{"compound": "chalcopyrite ZnGeP2", "space_group": "I-42d", "method": "PET-OMat-S (machine-learned potential)", "volume per atom [Å3/atom]": 20, "measured": "volume = 20.05 Å³/atom (diffraction)"}